First-principles data

Gd₁₀S₁₉ (space group P4₂/n) by HSE -> computed band gap 1.24 eV
Ag₂Zn₂W₂O₉ (space group P3̄c1) by HSE -> computed band gap 3.41 eV
AgMg15Si8O32 (space group C2/m) by r2SCAN0 -> computed band gap 2.89 eV
Mg₂SiO₄ (space group R3̄) by HSE -> computed band gap 6.04 eV; vs measured: Mg2SiO4 (forsterite, Pnma): band gap = 8.7 eV (300 K, normal-incidence specular reflectance)
SiSe (space group Cmc2₁) by HSE06+D3 -> computed band gap 1.25 eV
Ba₂NdBiO₆ (space group C2/m) by HSE (remark: 4f levels left out) -> computed band gap 3.49 eV
RbAgO (space group I4/mmm) by HSE -> computed band gap 2.79 eV
Li₂CuO₂ (space group C2/m) by r²SCAN -> computed band gap 1.42 eV
MgV₃O₆ (space group C2/m) by HSE -> computed band gap 1.75 eV
Cs₁₆Ag₈YSc₇Br₄₈ (space group Fm3̄m) by HSEsol -> computed band gap 4.06 eV
SrGeSe2 (space group Pmc21) by HSE -> computed band gap 1.18 eV
Ag2CdGeTe3Se (space group Cm) by HSE -> computed band gap 0.64 eV
β-Ga₂Se₃ by DD-r2SCANH with spin-orbit coupling -> computed band gap 2.36 eV; vs measured: band gap = 2.04 eV (β, 77 K, indirect, electroabsorption)
Ag₂MgSiS₄ (space group Pmn2₁) by an optimally tuned hybrid with spin-orbit coupling -> computed band gap 3.44 eV
enargite-type Cu₃SbS₄ by HSE -> computed band gap 0.48 eV; vs measured: Cu3SbS4 (famatinite, I-42m): band gap = 0.74 eV (298 K)
Ruddlesden–Popper Sr₃Ti₂O₇ by DD-r2SCANH with spin-orbit coupling -> computed band gap 4.08 eV; vs measured: band gap = 3.22 eV (powder, photoelectrochemical photocurrent spectrum)